First-principles data

Calculations on zinc monoselenide (#129) (biaxial ε$_∥$ = -3%, (001) plane) with r²SCAN+D3(BJ) yield a lowest q = 0 optical phonon frequency ν$_{opt}$ (minus sign if imaginary) of 90.79 cm⁻¹. Calculations on TiSiC2 (P63mc) (+3% biaxial strain in the (0001) plane) with GGA-PBE yield a V/N of 12.2 A^3/atom. Calculations on BaHg (#221) with optB86b-vdW yield an electronic density of states near the Fermi level (within about 0.2 eV) of 0.698 states/eV per atom and a mean carrier speed at the Fermi energy of 6.725 10⁵ m/s. Calculations on a nanosheet of yttrium monochloride with WC yield an electronic density of states near the Fermi level (within about 0.2 eV) of 1.604 states/eV per atom. Experimentally, K2SnCl6 (P21/c) has a = 6.983, b = 7.012 Å (40 K, neutron powder diffraction, on the paper's own axes). Experimentally, K2SnCl6 (cubic, Fm-3m) has a density of 2.71 g/cm³. With r²SCAN, we obtain for K2SnCl6 (P21/c) a lattice parameter along the a axis of 7.059 angstrom, a lattice parameter b of 7.229 angstrom, a unit-cell parameter c of 12.18 angstrom, a density of 2.668 g/cc, an average distance from each atom to its closest neighbor of 2.613 angstrom and a conventional-cell β of 124.9 deg. Calculations on Pt4SiGe3 (Pm) (+1% biaxial strain in the (100) plane) with GGA-PBEsol yield a V/N of 16.0 A^3/atom. Calculations on Hf$_3$W$_3$C$_5$ (#8) (biaxial ε$_∥$ = +1%, (001) plane) with r²SCAN yield a maximum distance from W to its first-shell neighbors of 2.253 angstrom and a perpendicular strain ε$_⊥$ along the (001) normal of -0.629 %. With GLLB-SC, we obtain for CuGaI4 (I-4) a m$_h$* (harmonic average over directions) of 0.661 m₀. With GGA-PBEsol, we obtain for Al6P5N (P31m) a lattice parameter along the a axis of 6.453 angstrom, a unit-cell parameter c of 6.092 angstrom, a density of 2.500 g/cc, an average distance from each atom to its closest neighbor of 2.171 angstrom, a minimum first-shell coordination distance d$_{min}$ of N of 1.932 angstrom and a maximum distance from N to its first-shell neighbors of 1.952 angstrom. With PBE0@PBE, we obtain for GeSiC$_2$ (#160) a calculated E$_g$ of 2.89 eV. Calculations on Hf$_2$SnSiO$_8$ (#2) (+1% biaxial strain in (010), no Poisson relaxation) with HSE06@PBE yield a calculated E$_g$^dir of 4.666 eV. With PBE+D3(BJ), we obtain for Ag (R-3m) (remark: doubtful: it includes the strain energy of another functional's geometry) a total energy with respect to the body-centered cubic phase of -31.18 meV/atom.